Simulation summary

Compound; Symmetry; Theory; Predicted lowest Ce³⁺ 4f → 5d excitation energy [eV]
Ba₅Ga₄Se₁₀; Fmm2; r2SCAN+U ΔSCF, scaled to measurement; 2.60
elpasolite Cs₂LiLuCl₆; -; r2SCAN+U ΔSCF, scaled to measurement; 3.59
α-Y2Si2O7; P-1; r2SCAN+U ΔSCF, scaled to measurement; 3.67
CaAlO(BO3); Ccc2; r2SCAN+U ΔSCF, scaled to measurement; 3.75
BaGe(PO₄)₂; P-3; r2SCAN+U ΔSCF, scaled to measurement; 4.29
CaGd₄O₇; P-1; PBEsol ΔSCF, scaled to measurement; 2.79
Ba₄Mg(CN₂)₄F₂; P2₁/c; PBEsol ΔSCF, scaled to measurement; 3.88
SrGd₂O₄; Pnma; PBEsol ΔSCF, scaled to measurement; 2.63
CaAl₂S₄; Fddd; r2SCAN+U ΔSCF, scaled to measurement; 3.00
Ca2MgO3; P-3m1; r2SCAN+U ΔSCF, scaled to measurement; 2.41
Gd₃NCl₆; P-1; r2SCAN+U ΔSCF, scaled to measurement; 3.02
Na₃GdI₆; P2₁/c; PBEsol ΔSCF, scaled to measurement; 3.31
La₂O₂(SO₄); C2/c; PBEsol ΔSCF, scaled to measurement; 3.80
La₂SF₄; R-3m; PBEsol ΔSCF, scaled to measurement; 4.65
alforsite (Ba₅(PO₄)₃Cl); -; r2SCAN+U ΔSCF, scaled to measurement; 3.78
Sr₃(BO₃)₂; R-3c; r2SCAN+U ΔSCF, scaled to measurement; 3.43